We ran DFT-LDA on hexagonal lanthanum oxide (+0.75% uniaxial deformation along [1-100]) and found that its volume is 15.8 Å³ per atom. When unstrained La2O3 (Ia-3) is measured, the volume is 18.62 Å³/atom (diffraction). When Mo<sub>6</sub>InS<sub>8</sub> Chevrel phase (under biaxial strain of -1.5% in the (0001) plane) is calculated with r2SCAN meta-GGA, the volume is 18.3 Å³ per atom. When orthorhombic Nd<sub>2</sub>Co<sub>3</sub>Al<sub>5</sub> (space group Ibam) is calculated with GGA-PBE, the volume is 17.4 Å³ per atom. When orthorhombic BaCuF<sub>4</sub> (space group Cmc2<sub>1</sub>) (-2% uniaxial deformation along [001]) is calculated with PET-OMAD-S (machine-learned potential), the volume is 14.0 Å³ per atom. Experiment gives unstrained BaCuF4 (Cmc21) a volume of 14.46 Å³/atom (diffraction). We ran PET-OMat-S (machine-learned potential) on orthorhombic V<sub>3</sub>Cr<sub>3</sub>Ga<sub>2</sub> (space group Pmm2) and found that its volume is 12.9 Å³ per atom. We ran PET-OMat-S (machine-learned potential) on tetragonal ordered NaTa<sub>0.5</sub>Nb<sub>0.5</sub>O<sub>3</sub> (space group P4/mmm) (+2.4% uniaxial deformation along [110]) and found that its volume is 12.9 Å³ per atom. When monoclinic ordered Ga<sub>0.8</sub>Al<sub>0.2</sub>P<sub>0.2</sub>As<sub>0.8</sub> (space group Cm) (under biaxial strain of +1.5% in the (001) plane) is calculated with PET-OMat-S+D3(BJ) (machine-learned potential), the volume is 22.7 Å³ per atom. We ran r2SCAN meta-GGA on orthorhombic ordered TiSn<sub>0.5</sub>Si<sub>0.5</sub>O<sub>4</sub> (space group Pmmm) and found that its volume is 10.3 Å³ per atom. When Pd4Se (space group P-421c) (+0.5% biaxial strain in the (001) plane) is calculated with PET-OMAD-S (machine-learned potential), the volume is 15.4 Å³ per atom. We ran PBE+D3(BJ) on W3NbS4Te4 (space group P3m1) and found that its volume is 20.7 Å³ per atom. We ran GGA-PBEsol on rhombohedral BiAlO<sub>3</sub> (space group R3m) (under 5 GPa pressure) and found that its volume is 10.7 Å³ per atom. We ran SevenNet-0 (machine-learned potential) on tetragonal SrFeNO<sub>2</sub> (space group P4/mmm) (under biaxial strain of +2% in the (001) plane) and found that its volume is 12.4 Å³ per atom. When rhombohedral magnesium tin nitride (MgSnN<sub>2</sub>) (space group R3m) (under biaxial strain of +1% in the (11-20) plane) is calculated with PET-MAD-S 1.6 (machine-learned potential), the volume is 14.3 Å³ per atom. When tetragonal dihafnium nitride (Hf<sub>2</sub>N) (space group P4<sub>2</sub>/mnm) (+2% uniaxial deformation along [001]) is calculated with CHGNet 0.3.0 (machine-learned potential), the volume is 15.6 Å³ per atom. We ran PET-MAD-S 1.6 (machine-learned potential) on AlW2Mo3 (space group Pm) and found that its volume is 15.7 Å³ per atom. When monoclinic nickel monoaluminide (NiAl) (space group C2/m) (under biaxial strain of -2% in the (010) plane) is calculated with r2SCAN meta-GGA, the volume is 11.9 Å³ per atom. Measurements on unstrained NiAl (Pm-3m) find a volume of 11.96 Å³/atom (diffraction). When zinc metasilicate ilmenite (-0.75% uniaxial deformation along [1-100]) is calculated with MACE-MPA-0 (machine-learned potential), the volume is 9.3 Å³ per atom. In the lab, unstrained ZnSiO3 (C2/c) shows a volume of 11.05 Å³/atom (diffraction). We ran GGA-PBEsol on cubic Ba<sub>2</sub>ZrSnO<sub>6</sub> (space group Fm-3m) and found that its volume is 14.3 Å³ per atom. We ran GGA-PBE on rhombohedral TeSO<sub>6</sub> (space group R-3) (under 3 GPa pressure) and found that its volume is 10.0 Å³ per atom. We ran PBE+D3(BJ) on monoclinic BiSbNb<sub>2</sub>Cl<sub>16</sub> (space group C2) (+3% uniaxial deformation along [010]) and found that its volume is 29.0 Å³ per atom. When orthorhombic Mn<sub>7</sub>Co (space group Cmmm) is calculated with MACE-MPA-0 (machine-learned potential), the volume is 11.1 Å³ per atom. We ran GGA-PBE on tetragonal ordered LiFeP<sub>0.5</sub>As<sub>0.5</sub> (space group P4mm) (ferromagnetic (001) sheets with alternating magnetization) and found that its volume is 14.0 Å³ per atom. When cubic BaPtP (space group P2<sub>1</sub>3) is calculated with GGA-PBEsol, the volume is 23.1 Å³ per atom. We ran GGA-PBEsol on hexagonal Ga<sub>3</sub>PAs<sub>2</sub> (space group P6<sub>3</sub>mc) (under biaxial strain of +0.8% in the (10-10) plane) and found that its volume is 22.0 Å³ per atom. We ran r2SCAN meta-GGA on monoclinic SnWO<sub>5</sub> (space group Pm) (under biaxial strain of -1.6% in the (001) plane) and found that its volume is 13.2 Å³ per atom. When orthorhombic PbSnO<sub>2</sub> (space group Cmc2<sub>1</sub>) (under 3 GPa pressure) is calculated with r²SCAN+rVV10, the volume is 16.7 Å³ per atom. We ran PET-OMat-S (machine-learned potential) on orthorhombic TiGeSi (space group F222) and found that its volume is 15.2 Å³ per atom. We ran GGA-PBEsol on CdZn4Te5 (space group I-4m2) and found that its volume is 29.1 Å³ per atom. We ran GFN1-xTB (tight binding) on monoclinic ordered GaP<sub>0.25</sub>As<sub>0.5</sub>Sb<sub>0.25</sub> (space group Pm) and found that its volume is 24.8 Å³ per atom. When CdIn2SnO6 (space group P-6m2) is calculated with GGA-PBEsol, the volume is 13.8 Å³ per atom. When Sr3HfTi2O9 (space group P4/mmm) is calculated with GGA-PBE, the volume is 12.9 Å³ per atom. When orthorhombic FeAg (space group Cmmm) is calculated with MACE-MPA-0 (machine-learned potential), the volume is 15.2 Å³ per atom.